Computed values

compound  space group  system  method  remark  result  measured
orthorhombic ordered Mg0.5Zn0.5O  Pmn2_1  (001)-plane biaxial strain: +0.5%  DFT-PBEsol  without LO-TO splitting  top zone-centre optical mode 581 1/cm  -
Ti2V2Si3Ni  Pm  -  DFT-PBE  -  average of the 9 shortest interatomic distances from the Ni site 2.513 Å  -
trigonal ordered GaTe0.25Se0.5S0.25  P3m1  -  PBE+D3(BJ)  without LO-TO splitting  top zone-centre optical mode 310 1/cm  -
Al2SeS  R3m  -  r2SCAN+D3(BJ)  -  enthalpy of formation -0.92 eV atom⁻¹  -
rhombohedral ordered Zr0.8Ti0.2N  R-3m  (0001)-plane biaxial strain: +1%  PET-OMat-S (machine-learned potential)  -  strain energy per atom 2.890 meV/atom; mean biaxial stress (tension positive) 3.938 GPa  -
tetragonal MgMn3Se4  P-4m2  -  DFT-PBE  doubtful: it includes the strain energy of another functional's geometry  enthalpy of formation -0.62 eV atom⁻¹  -
cubic double perovskite CoPb2TeO6  -  (001)-plane biaxial strain: +1%  PET-OMat-S (machine-learned potential)  not the ground state  volume per atom 13.4 Å^3/atom  unstrained CoPb2TeO6 (Fm-3m): volume 12.82 Å³/atom (diffraction)
monoclinic Ge2CO6  C2  -  MACE-MPA-0+D3(BJ) (machine-learned potential)  -  enthalpy of formation -1.55 eV atom⁻¹  -
B2 NiAl  Pm-3m  on the lattice of RuAl  WC+SOC  doubtful  avg. Fermi velocity vF 6.691 10⁵ m/s  -
B11 TiAg  P4/nmm  +2.25% uniaxial strain along [001]  EAM (force field)  -  strain energy per atom 1.242 meV/atom; σ (uniaxial, tension positive) 1.022 GPa  -
orthorhombic BaPbSi2O6  Amm2  -  DFT-PBEsol  -  enthalpy of formation -2.45 eV atom⁻¹  -
LiCoF4  P21/c  -2% uniaxial strain along [100]  MACE-MPA-0 (machine-learned potential)  not the ground state  lowest q = 0 optical phonon frequency ν_opt (minus sign if imaginary) 75.35 1/cm  -